Computed values

Li6CdO4 (space group #137), constrained to the Li6ZnO4 lattice / PBEsol+U / hole mass (harmonic mean over directions): 1.753 m_e
Bi3AsSe6, sheet, uniaxially strained by +2.4% along a shortest lattice vector / r2SCAN (remark: doubtful) / hole mass (harmonic mean over directions): 1.321 m_e
Ge2S3Se (space group #156) / r²SCAN+D3(BJ) (remark: doubtful: the gap is so narrow that the bands may be inverted) / hole mass (harmonic mean over directions): 1.128 m_e
Cs2LiBiBr6 (space group #225), uniaxial strain ε = +1% along [111] / PBEsol / hole mass (harmonic mean over directions): 1.446 m_e / energy relative to the unstrained cell: 0.234 meV/atom / uniaxial stress, positive in tension: 0.242 GPa
Zn4SSe2Te (space group Pmm2), +1% uniaxial strain along [100] / GLLB-SC / hole mass (harmonic mean over directions): 0.295 m_e
Y3LuO6 (space group #146), (0001) plane strained biaxially by +2.4% / PBEsol / hole mass (harmonic mean over directions): 1.299 m_e
Al4SeS3 (space group #156) / PBE+D3(BJ) / hole mass (harmonic mean over directions): 0.566 m_e / shear modulus (Hill average): 20.37 GPa / Young's modulus (Hill average): 50.91 GPa / elastic constant C11: 107.0 GPa / elastic constant C12: 28.32 GPa
Hf2ZrS6 (space group #12) / PBE+D3(BJ) / hole mass (harmonic mean over directions): 0.639 m_e
tungsten disulfide (space group #194), uniaxial strain ε = -2.4% along [11-20] / GFN1-xTB (tight binding) / hole mass (harmonic mean over directions): 0.679 m_e / energy relative to the unstrained cell: 6.498 meV/atom / uniaxial stress, positive in tension: -5.234 GPa; vs expt.: WS2 (single layer, P63/mmc): hole mass 0.4 m_e (monolayer, film, 110 K, ARPES)
lithium scandium tetrafluoride (space group #166), +1.5% shear deformation between [0001] and [1-100] / PBE (remark: doubtful) / hole mass (harmonic mean over directions): 2.451 m_e
ScGe2SbTe5 (space group #156) / LDA / hole mass (harmonic mean over directions): 0.141 m_e
Pb2SnZrO6 (space group P4/mmm) / PBEsol (remark: doubtful) / hole mass (harmonic mean over directions): 1.614 m_e
H4SnN2F2 (space group #12), +2.25% shear deformation between [001] and [010] / r²SCAN+D3(BJ) (remark: doubtful) / hole mass (harmonic mean over directions): 0.980 m_e
HfZrO4 (space group Pc), at 1.5 GPa / r2SCAN (remark: doubtful) / hole mass (harmonic mean over directions): 2.529 m_e
In2BN3 (space group #186) / PBEsol / hole mass (harmonic mean over directions): 0.183 m_e
In6TeSe2S3 (space group #8) / r²SCAN+D3(BJ) / hole mass (harmonic mean over directions): 0.229 m_e